Calculated properties

At the PBEsol level, AlScIn2N4 (Cmmm) shows a min. optical phonon freq. at Γ (imag. as negative) of 101.0 1/cm.

At the PBEsol+D3(BJ) level, Ca2Cu4Te3Se (Cm) (remark: doubtful: it includes the strain energy of another functional's geometry) shows an E_form of -0.62 eV per atom.

At the PET-OMat-S (machine-learned potential) level, PbZnSeTe (P3m1) shows an E_form of -0.40 eV per atom.

According to MACE-MPA-0 (machine-learned potential), Hf₄MoPd (P4/mmm, No. 123) has a B0 of 133 GPa.

According to MACE-MPA-0 (machine-learned potential), CuAsS (P3̄m1, No. 164) (-1.6% biaxial strain in the (10-10) plane) has a min. optical phonon freq. at Γ (imag. as negative) of 44.58 1/cm.

At the MS1 level, SrZrF₆ (Cmme, No. 67) shows an atomic volume of 14.1 Å³/atom.

At the PBEsol level, K₃RbGe₂As₄ (Cm, No. 8) (+2% uniaxial strain along [100]) (remark: without LO-TO splitting) shows a highest phonon wavenumber at q = 0 (without LO–TO splitting) of 268 1/cm.

At the LDA level, Sr2AgAuO4 (C2/m) (remark: without LO-TO splitting) shows a highest phonon wavenumber at q = 0 (without LO–TO splitting) of 564 1/cm.

At the r2SCAN level, Sr2MgTe3 (P-3m1) (remark: without LO-TO splitting) shows a highest phonon wavenumber at q = 0 (without LO–TO splitting) of 219 1/cm.

At the TASK level, CaMgTe2 (R-3m) shows a directionally averaged hole effective mass (harmonic mean) of 0.415 m_0.

At the PBEsol level, Rb₂PtS₂ (Immm, No. 71) shows an atomic volume of 25.6 Å³/atom. Experiment gives Rb2PtS2 (Immm) a volume of 26.33 Å³/atom (diffraction).

According to PBEsol, KAlO₂ (I4̄2d, No. 122) has an atomic volume of 14.3 Å³/atom. Experimentally, KAlO2 (Pbca) has a volume of 14.35 Å³/atom (300 K, diffraction).